## C14H22CuN4 (P-1), at 0.5 GPa
rVV10 results
remark: doubtful: the cell isn't fully relaxed; without LO-TO splitting
maximum zone-center phonon frequency (no LO-TO splitting): 3408 1/cm

## CoNiGeSi (Pm), +0.5% biaxial strain in the (001) plane
GGA-PBEsol results
near-Fermi-level density of states (DOS, window half-width ≈ 0.2 eV): 0.349 states/eV per atom
E(ε) − E(0): 0.548 meV atom⁻¹
average in-plane normal stress (+ tensile, − compressive): 1.474 GPa

## Pd2NiTi3Ge2Si (Amm2, orthorhombic)
GGA-PBEsol results
reflectivity at 589 nm: 48.59 %
index of refraction at 589 nm: 3.591
Im(ñ) at 589 nm: 2.620
index of refraction at 193 nm: 1.734
Im(ñ) at 193 nm: 2.223

## CoAgCuCa2O2S2 (I-4m2, tetragonal)
GGA-PBEsol results
cell length a: 3.788 Å
c-axis lattice parameter: 18.10 Å
ρ_calc: 5.200 g/cc
mean nearest-neighbour distance: 2.310 Å

## InB2NSb2 (Cm, monoclinic)
GGA-PBEsol results
mean atomic volume: 18 Å³/atom

## Cu4BaSe3 (Cmcm, orthorhombic)
r²SCAN results
cell length a: 4.106 Å
cell length b: 15.09 Å
c-axis lattice parameter: 10.34 Å
ρ_calc: 6.514 g/cc
mean nearest-neighbour distance: 2.523 Å

## BaTiS4 (C2/c), -2% biaxial strain in the (100) plane
MACE-MPA-0 (machine-learned potential) results
E(ε) − E(0): 4.323 meV atom⁻¹
average in-plane normal stress (+ tensile, − compressive): -1.289 GPa

## ordered Hf0.5Zr0.5SnAs (P4mm, tetragonal)
HSE results
near-Fermi-level density of states (DOS, window half-width ≈ 0.2 eV): 0.358 states/eV per atom

## In2AgSb (Amm2)
DFT-LDA results
near-Fermi-level density of states (DOS, window half-width ≈ 0.2 eV): 0.373 states/eV per atom
average Fermi velocity: 7.044 10⁵ m/s

## RaLi2GeSe4 (I-42m, tetragonal), uniaxial strain ε = -0.8% along [100]
HSE results
conduction-band effective mass: 0.40 m_e

## Ni2SSe2 (R-3m, rhombohedral)
r2SCAN+rVV10 results
near-Fermi-level density of states (DOS, window half-width ≈ 0.2 eV): 0.620 states/eV per atom

## GaScAg2S4 (I-42m, tetragonal)
GGA-PBEsol results
remark: without LO-TO splitting
maximum zone-center phonon frequency (no LO-TO splitting): 343 1/cm

## lead(II) metavanadate (Pmma, orthorhombic), at the lattice parameters of PbNb2O6
r²SCAN results
computed min. direct gap: 0.409 eV
measured: unstrained PbV2O6 (Pnma): band gap 2.6 eV

## Fe2RuCr (P4/mmm, tetragonal)
GGA-PBEsol results
remark: doubtful
near-Fermi-level density of states (DOS, window half-width ≈ 0.2 eV): 1.141 states/eV per atom
average Fermi velocity: 3.434 10⁵ m/s
spin polarization near the Fermi level: -32.91 %
largest local magnetic moment (spin contribution): 1.300 Bohr magnetons

## strontium zincate (P4/mmm, tetragonal)
RPA@r2SCAN results
remark: doubtful: it includes the strain energy of another functional's geometry
E_form: -2.2 eV atom⁻¹

## Ag3Te6BrCl2 (P1)
PET-OMat-S (machine-learned potential) results
lowest zone-center optical phonon frequency (negative if imaginary): 27.81 1/cm

## CaFeAuSi2 (I-4m2)
PET-OMat-S (machine-learned potential) results
remark: not the ground state; without LO-TO splitting
maximum zone-center phonon frequency (no LO-TO splitting): 388 1/cm

## Au7Mo (P-6m2, hexagonal)
HSE results
near-Fermi-level density of states (DOS, window half-width ≈ 0.2 eV): 0.433 states/eV per atom
shear modulus (VRH average): 38.82 GPa
Hill-averaged Young's modulus: 107.9 GPa
C11: 206.4 GPa
C12: 148.8 GPa
C13: 123.7 GPa

## Hg5BeS4Te2 (P3m1, trigonal)
PET-MAD-S 1.6 (machine-learned potential) results
bulk modulus B0: 51 GPa

## 8H-zinc monosulfide
GGA-PBEsol results
hole eff. mass (directional harmonic avg.): 0.388 m_e
measured: ZnS (phase not stated): hole mass 0.57 m_e (average weighted mass)

## PbLa3N2 (I4/mmm, tetragonal), at the lattice parameters of La3SnN2
M06-SX results
computed band gap Eg: 0.0 eV

## L21 AlCo2Ti, uniaxial strain ε = +3% along [001]
DFT-LDA results
computed band gap Eg: 0.0 eV

## AlMn3Ta2 (P4/mmm, tetragonal), ε_biax = -3.6% in the (110) plane
LDA (VWN) results
magnetic moment: 0.2 μB per atom

## platinum disulphide (P6_3mc, hexagonal), at the lattice parameters of PbS2
DFT-LDA results
remark: doubtful: it relaxed to a cell whose proportions differ from the given one's by over 8%
conduction-band effective mass: 0.31 m_e

## tantalum disulphide, nanosheet, uniaxial strain of +2.4% in the sheet plane, transverse to the shortest primitive vector, no Poisson relaxation
r²SCAN results
E_vac − EF: 6.1 eV

## Ni3CoSrO8 (R-3m, rhombohedral)
WC results
magnetic moment: 0.1 μB per atom

## ordered Cd0.75Hg0.25Se (Pmm2, orthorhombic)
SevenNet-l3i5 (machine-learned potential) results
E_form: -0.5 eV atom⁻¹

## Al3Mo2 (I4/mmm, tetragonal), at 1.5 gigapascals
HSE results
mean atomic volume: 15 Å³/atom

## In8NAs4Sb3 (R3m, rhombohedral)
GGA-PBEsol results
mean atomic volume: 29 Å³/atom

## ordered K0.5Na0.5TlCl4 (I-4, tetragonal), uniaxial strain ε = -1% along [100]
r²SCAN results
mean atomic volume: 28 Å³/atom

## C10H8Cl2AuI2N2 (P-1)
r2SCAN+D3(BJ) results
mean atomic volume: 14 Å³/atom

## In3YLa2S6 (C2/m, monoclinic)
r²SCAN results
hole eff. mass (directional harmonic avg.): 0.363 m_e
shear modulus (VRH average): 20.16 GPa
Hill-averaged Young's modulus: 52.31 GPa
Voigt-Reuss-Hill Poisson ratio ν_VRH: 0.297
speed of sound (longitudinal, polycrystalline): 3.948 km/s